[DFT-PBEsol] Mg6As3Bi (No. 166): lattice constant a = 9.154 Å, lattice constant c = 10.28 Å, density = 3.872 g/cm³, mean distance to the nearest neighbour = 2.678 Å, mean distance from Bi to its 6 nearest neighbours = 2.919 Å
[DFT (r2SCAN)] rhombohedral potassium niobate, tantalum atom occupying a niobium lattice site, 1 in 7: lattice constant a = 5.676 Å, lattice constant c = 6.975 Å, mean distance from the doped site to its 3 nearest neighbours = 1.917 Å, change in volume per atom = -0.295 %
[DFT-PBEsol] MgAu2TiGe2 (No. 160), phosphorus atom occupying a germanium lattice site (10-fold site), 1 in 8: lattice constant a = 4.279 Å, lattice constant c = 21.32 Å, mean distance from the doped site to its 10 nearest neighbours = 2.888 Å, change in volume per atom = -0.016 %
[r²SCAN+D3(BJ)] TaMoS3Se (P3m1): lattice constant a = 3.278 Å, lattice constant c = 12.46 Å
[DFT-PBE] MnP-type nickel germanide, aluminum atom occupying a germanium lattice site, 1 in 16: lattice constant a = 5.403 Å, lattice constant b = 3.461 Å, lattice constant c = 5.858 Å, mean distance from the doped site to its 6 nearest neighbours = 2.466 Å, change in volume per atom = -0.285 %
[DFT-PBE] Si2CGe (No. 156): lattice constant a = 3.482 Å, lattice constant c = 11.82 Å
[DFT-PBE] MgCd2ZnTe4 (No. 38): lattice constant a = 4.578 Å, lattice constant b = 9.179 Å, lattice constant c = 12.96 Å, density = 5.031 g/cm³, mean distance to the nearest neighbour = 2.761 Å, mean distance from Zn to its 4 nearest neighbours = 2.719 Å
[DFT-PBEsol] CdZn3S4 (P-43m), In substituting for Cd, 1 in 4: lattice constant a = 5.503 Å, mean distance from the doped site to its 4 nearest neighbours = 2.531 Å, change in volume per atom = 1.487 %
[DFT-PBEsol] BP (Imm2), under -1.2% of biaxial strain in the (110) plane: lattice constant a = 3.159 Å, lattice constant b = 3.209 Å, lattice constant c = 4.467 Å
[DFT (r2SCAN)] TaVO5 (No. 25), nitrogen atom occupying an oxygen lattice site (site 3 of 6), 5% N: lattice constant a = 3.723 Å, lattice constant b = 12.50 Å, lattice constant c = 3.907 Å, mean distance from the doped site to its nearest neighbour = 1.690 Å, change in volume per atom = 0.188 %
[DFT-PBE] CsCl-type SiRu (No. 221): lattice constant a = 2.937 Å; vs observed: a = 2.9 Å (α, CsCl type)
[DFT-PBEsol] Cu2GaAlO4 (No. 164), tin atom occupying an aluminum lattice site, under -1.2% of biaxial strain in the (0001) plane, 1 in 4: lattice constant a = 2.877 Å, lattice constant c = 11.66 Å, mean distance from the doped site to its 6 nearest neighbours = 2.059 Å, change in volume per atom = 2.090 %
[DFT-PBEsol] Tl2SiF6 (Fm-3m), Pb substituting for Tl, 1 in 8: lattice constant a = 8.494 Å, mean distance from the doped site to its 12 nearest neighbours = 2.991 Å, change in volume per atom = 2.936 %
[DFT (r2SCAN)] cadmium diarsenide (CdAs2) (No. 98), selenium atom occupying an arsenic lattice site, 6.25% Se: lattice constant a = 8.018 Å, lattice constant c = 4.806 Å, mean distance from the doped site to its 4 nearest neighbours = 2.690 Å, change in volume per atom = 1.147 %
[DFT-PBEsol] N-phase sodium niobate: lattice constant a = 5.489 Å, lattice constant c = 13.70 Å; vs observed: a = 5.481, c = 13.685 Å (12 K, neutron powder diffraction)
[r²SCAN+D3(BJ)] cadmium chloride (CdCl2) (No. 115): lattice constant a = 4.074 Å, lattice constant c = 5.062 Å
[DFT-PBEsol] Hf3TiC4 (Cmmm), Mn substituting for Ti, 1 in 4: lattice constant a = 6.400 Å, lattice constant b = 9.052 Å, lattice constant c = 3.209 Å, mean distance from the doped site to its 6 nearest neighbours = 2.210 Å, change in volume per atom = -0.651 %
[DFT-PBE] willemite-II silicon nitride, indium atom occupying a silicon lattice site, 1 in 12: lattice constant a = 6.591 Å, mean distance from the doped site to its 4 nearest neighbours = 2.084 Å, change in volume per atom = 4.802 %
[DFT-PBEsol] Ga2AlP2As (P3m1), Te substituting for As, 1 in 4: lattice constant a = 3.942 Å, lattice constant c = 9.638 Å, mean distance from the doped site to its 4 nearest neighbours = 2.656 Å, change in volume per atom = 2.852 %
[DFT-PBEsol] Zr8C3N5 (No. 8), oxygen atom occupying a nitrogen lattice site (site 2 of 5), 10% O: lattice constant a = 10.80 Å, lattice constant b = 3.252 Å, lattice constant c = 11.26 Å, mean distance from the doped site to its 6 nearest neighbours = 2.364 Å, change in volume per atom = 0.091 %
[DFT-PBEsol] ordered NaBr0.5Cl0.5 (No. 123): lattice constant a = 4.091 Å, lattice constant c = 5.781 Å
[DFT-PBEsol] InGa3Al3P7 (No. 8): lattice constant a = 12.92 Å, lattice constant b = 3.897 Å, lattice constant c = 11.71 Å, β of the conventional cell = 95.79 °
[DFT-PBEsol] rock salt zinc oxide: lattice constant a = 4.274 Å, density = 6.922 g/cm³, mean distance to the nearest neighbour = 2.137 Å, mean distance from Zn to its 6 nearest neighbours = 2.137 Å; vs observed: a = 4.27 Å (rock salt, 298 K, high-pressure phase, extrapolated to zero pressure, high-pressure X-ray diffraction), density = 6.91 g/cm³ (rock salt)
[DFT (r2SCAN)] delta-MgB2H8: lattice constant a = 5.767 Å, lattice constant c = 5.595 Å, density = 0.964 g/cm³, mean distance to the nearest neighbour = 1.288 Å, mean distance from Mg to its 12 nearest neighbours = 2.218 Å; vs observed: a = 5.44, c = 6.15 Å (synchrotron powder X-ray diffraction), density = 0.987 g/cm³ (δ)
[DFT-PBE] Ti3Rh5 (No. 55), palladium atom occupying a rhodium lattice site (next to 6 Rh and 6 Ti), 10% Pd: lattice constant a = 5.423 Å, lattice constant b = 10.56 Å, lattice constant c = 4.112 Å, mean distance from the doped site to its 12 nearest neighbours = 2.797 Å, change in volume per atom = 0.623 %
[DFT-PBEsol] AuCuSb2 (No. 164), cobalt atom occupying a copper lattice site, 1 in 9: lattice constant a = 4.267 Å, lattice constant c = 5.267 Å, mean distance from the doped site to its 8 nearest neighbours = 2.648 Å, change in volume per atom = -0.698 %
[DFT (r2SCAN)] Ga2Al2SnO8 (C2/m): lattice constant a = 11.96 Å, lattice constant b = 3.054 Å, lattice constant c = 9.467 Å, β of the conventional cell = 123.2 °
[DFT-PBEsol] AlInO3 (No. 194), titanium atom occupying an aluminum lattice site, 1 in 8: lattice constant a = 3.276 Å, lattice constant c = 11.95 Å, mean distance from the doped site to its 5 nearest neighbours = 1.931 Å, change in volume per atom = 1.801 %
[DFT-PBE] BST50 (BaSrTi2O6) (No. 99), iron atom occupying a titanium lattice site (6-fold site), 1 in 6: lattice constant a = 3.960 Å, lattice constant c = 8.076 Å, mean distance from the doped site to its 6 nearest neighbours = 1.969 Å, change in volume per atom = -1.114 %
[DFT-PBEsol] pyrochlore cadmium pyrotantalate, bismuth atom occupying a cadmium lattice site, 1 in 8: lattice constant a = 10.43 Å, mean distance from the doped site to its 2 nearest neighbours = 2.376 Å, change in volume per atom = 1.134 %
[rVV10] MoSeTe (No. 187), nitrogen atom occupying a selenium lattice site, 1 in 8: lattice constant a = 3.447 Å, lattice constant c = 13.68 Å, mean distance from the doped site to its 3 nearest neighbours = 2.026 Å, change in volume per atom = -1.470 %
[DFT-PBEsol] In3GaP4 (Cm): lattice constant a = 7.062 Å, lattice constant b = 4.082 Å, lattice constant c = 13.56 Å, density = 4.642 g/cm³, mean distance to the nearest neighbour = 2.470 Å, mean distance from Ga to its 4 nearest neighbours = 2.430 Å